Crystal & Symmetry & System & Method & Remark & Result & experiment \\
\hline
InSb₃Se₃Te₃ & - & nanosheet & DFT-PBEsol & doubtful & ionization potential 5.33 eV & - \\
Au & Fm-3m & (111) surface, 11.8 Å film & MS2 & - & surface energy 1.05 J/m2 & Au (fcc, Fm-3m): mean surface energy 1.4 J/m² (solid surface tension) \\
GaAlAsSb & Pmm2 & Ti(Al), 12.5% Ti-doped, -3% (001) epitaxial strain ({001} in tetragonal indexing) & PW91 & - & net spin moment of the cell 0.931 μB; largest spin moment on one atom 0.668 μB & - \\
stishovite (SiO2) & P42/mnm & (001) surface, 4.0 Å film & DFT-r2SCAN & - & ionization potential 7.27 eV & SiO2 (amorphous): ionisation energy 9.4 eV \\
A15 Ti₃Au & - & Pt(Au), on 1 of 8 sublattice sites & WC & doubtful: it includes the strain energy of another functional's geometry & substitution energy -1.14 eV & - \\
Ni (nickel) & - & (110) slab, t ≈ 7 Å, outermost Ni atoms replaced with Cu & DFT-PBEsol & - & mean distance to the nearest neighbour 2.446 Å; height between the outermost atoms 6.124 Å; distance from a replaced site to the nearest atom of the rest of the film 2.446 Å & - \\
In₃GaO₆ & R3 & Al(Ga), on 1 of 4 sublattice sites & DFT (LDA) & doubtful: it includes the strain energy of another functional's geometry & substitution energy -2.90 eV & - \\
cubic Sr2NiWO6 & Fm-3m & - & DFT-r2SCAN & - & largest spin moment on one atom 1.688 μB & Sr2NiWO6 (I4/m): ordered moment 1.9 μB (for Ni, give or take 0.2, at 1.5 K, by neutron diffraction, on a powder) \\
α-As2Te3 & C2/m & (100) surface, 13.9 Å film & DFT-PBE & - & ionization potential 4.81 eV & - \\
BaSrZr₂O₆ & Fm3̄m & - & DFT-PBE & doubtful & hole mass (harmonic mean over directions) 1.211 m_e & - \\
CaSb2 & P21/m & - & WC & doubtful & density of states within about 0.2 eV of the Fermi level 0.342 states/eV per atom & - \\
IrMoO₅ & Amm2 & (010)-oriented surface, 7.9 Å slab & DFT-PBE & - & work function 5.25 eV & - \\
O1-NiO2 & P-3m1 & Au substituting for Ni, under -0.5% of biaxial strain in the (0001) plane, 1 in 9 & revTPSS & doubtful: it includes the strain energy of another functional's geometry & substitution energy 3.67 eV & - \\
CrNbC₂ & R3̄m & - & r2SCAN+rVV10 & - & density of states within about 0.4 eV of the Fermi level 0.381 states/eV per atom; spin polarisation near the Fermi level 27.38 %; largest spin moment on one atom 2.354 μB & - \\
In₂SeS & R3m & nanosheet, 2-layer-thick film & r2SCAN+D4 & - & ionization potential 6.01 eV & - \\
HfZrO₄ (HZO) & P2₁/m & (001)-oriented surface, 14.3 Å slab & DFT-PBEsol & doubtful: the cells may differ in a second way, such as a distortion that only some of them made, so their differences needn't come from the stated change & surface energy 1.29 J/m2 & - \\
FeCu & P4/mmm & - & MACE-MPA-0 (machine-learned potential) & - & elastic constant C44 97.54 GPa; Poisson's ratio (Hill average) 0.339; longitudinal speed of sound in a polycrystal 5.162 km/s; transverse speed of sound in a polycrystal 2.550 km/s; elastic Debye temperature 372.6 K & - \\
WPt & Pmma & (001)-oriented surface, 15.0 Å slab & DFT-r2SCAN & - & work function 5.21 eV & - \\
Zn₆TeS₂Se₃ & C2 & (100)-oriented surface, 11.9 Å slab & RPBE & - & calculated smallest direct gap 1.854 eV & - \\
Nb2TiMoS8 & Pm & - & PET-MAD-S 1.6 (machine-learned potential) & - & elastic Debye temperature 475.6 K & - \\
Mg3ZnO4 & Pm-3m & neutral Zn vacancy, 32-atom cell & DFT-r2SCAN & - & mean outward shift of the defect site's first shell of neighbours 0.135 Å; largest shift of a host atom 0.135 Å & - \\
HfZrSe₂Te₂ & Pm & nanosheet, 2-layer-thick film & PBE+D3(BJ) & - & mean distance to the nearest neighbour 2.736 Å; height between the outermost atoms 9.784 Å; mean spacing of the layers 6.382 Å & - \\
Cr2F5 & C2/c & neutral Cr vacancy (6-fold site), 28-atom cell, Cr-rich & DFT-r2SCAN & doubtful & formation energy 3.61 eV & - \\
3R-molybdenum disulfide & R3m & nanosheet, 3-layer-thick film & HSE06@PBE & doubtful: the step to a band edge, which was taken from another method's bands, may not hold here & calculated band gap 1.51 eV & - \\